DFT results

DFT (PBEsol) predicts that tetragonal YRu$_{2}$P$_{2}$ [I4/mmm] (in the unit cell of ScRu$_{2}$P$_{2}$) has a lowest optical phonon at the zone centre (negative if imaginary) of 149.0 cm⁻¹.
DFT (PBEsol) gives monoclinic AgSb [P2$_{1}$/m] a mean distance from the Sb site to its 13 nearest neighbours of 3.284 Å.
HSE06+D3(BJ) predicts that rhombohedral LaCl$_{2}$I [R-3m] has a volume of 29.2 Å³/atom.
hybrid DFT (HSE06) gives monoclinic YTiN$_{2}$ [C2/m] a volume of 11.5 Å³/atom.
hybrid DFT (HSE06) predicts that monoclinic Ba$_{2}$ZnO$_{2}$Br$_{2}$ [C2/m] has a mean electron mass of 0.38 m_e.
DFT (PBEsol) gives tetragonal SrGaInS$_{4}$ [P4/nbm] a mean electron mass of 0.41 m_e.
hybrid DFT (HSE06) gives Heusler ScCu2In [Fm-3m] a lowest optical phonon at the zone centre (negative if imaginary) of 119.0 cm⁻¹.
hybrid DFT (HSE06) gives cubic CdCuSi [F-43m] a density of states within about 0.2 eV of the Fermi level of 0.289 states/eV per atom and a mean Fermi velocity of 11.66 10⁵ m/s.
hybrid DFT (HSE06) predicts that tetragonal ScPt$_{2}$Zn [I4/mmm] (uniaxial [100] strain of -0.75%) has a lowest optical phonon at the zone centre (negative if imaginary) of 101.4 cm⁻¹.
r²SCAN+D4 predicts that monoclinic InGaSb$_{2}$Se$_{2}$ [Pm] has a calculated band gap of 1.02 eV.
hybrid DFT (HSE06) gives CrAl4 [Im-3m] a volume of 17.9 Å³/atom.
DFT (LDA) predicts that tetragonal Y$_{2}$IrSi$_{2}$ [P4/mbm] has a density of states within about 0.2 eV of the Fermi level of 0.492 states/eV per atom.
SevenNet-l3i5 (machine-learned potential) predicts that orthorhombic ScHgGaAl [Pmmm] has a shear modulus (Hill average) of 22.97 GPa, a Young's modulus (Hill average) of 62.71 GPa, a Poisson's ratio (Hill average) of 0.365, a longitudinal speed of sound in a polycrystal of 3.785 km/s, a transverse speed of sound in a polycrystal of 1.744 km/s and an elastic Debye temperature of 220.0 K.
r²SCAN+SOC predicts that PtFe2Pd [P4/mmm] has a net moment of 1.76 μB/atom.
PET-MAD-S 1.6 (machine-learned potential) predicts that Be2Zn3S4Se [I-4m2] has an elastic constant C44 of 58.10 GPa, a Poisson's ratio (Hill average) of 0.268, a longitudinal speed of sound in a polycrystal of 5.963 km/s, a transverse speed of sound in a polycrystal of 3.359 km/s and an elastic Debye temperature of 424.4 K.
hybrid DFT (HSE06) predicts that orthorhombic lithia [Pnma] (uniaxial [010] strain of -1%) has a calculated band gap of 7.61 eV. In experiments on unstrained Li2O (Fm-3m), the band gap is 8.0 eV.